DFT results

AsCuSeTe (space group R3m) by r²SCAN+D3(BJ) → computed lowest direct band-gap energy E_dir 0.615 eV
LaFCl2 (space group R3m), +1% uniaxial strain along [1-100] by HSE06+D3 (remark: doubtful: two programs disagree under rev-vdW-DF2) → computed lowest direct band-gap energy E_dir 6.190 eV
Al2Ga5N7 (space group Imm2), Imm2 order with 43% unlike pairs by HSE06 → computed lowest direct band-gap energy E_dir 3.522 eV
O4TiZr (space group C2/m), -1.5% uniaxial strain along [001] by HSE06 → computed lowest direct band-gap energy E_dir 4.927 eV, median optical excitation energy 8.832 eV; vs experiment: unstrained O4TiZr (alloy, Pbcn): band gap 3.65 eV (diffuse reflectance at room temperature)